## CaIrO3 (space group No. 182)
r2SCAN+SOC results
atomic volume: 13.6 Å³ per atom
observed: CaIrO3 (Cmcm): volume 11.31 Å³/atom (293 K, diffraction)

## Ba2IrPtIn4 (space group No. 38), +2% uniaxial strain along [010]
PET-OMat-S (machine-learned potential) results
atomic volume: 27.5 Å³ per atom

## Co3Cu7 (space group C2/m)
PET-OMat-S (machine-learned potential) results
atomic volume: 11.6 Å³ per atom

## MnPd (space group No. 123), +3% biaxial strain in the (001) plane
LDA results
remark: not the ground state
atomic volume: 13.9 Å³ per atom
observed: unstrained MnPd (P4/mmm): volume 14.84 Å³/atom (diffraction)

## Hf2Ti2IrCu (space group No. 123)
HSE06 results
atomic volume: 17.0 Å³ per atom

## HfZrTi6Mn4 (space group No. 139)
HSE06 results
atomic volume: 15.4 Å³ per atom

## Y2Ru3Li (space group R-3m)
r2SCAN results
atomic volume: 17.7 Å³ per atom

## Mn2Fe5Ni (space group No. 99)
PBEsol results
atomic volume: 10.9 Å³ per atom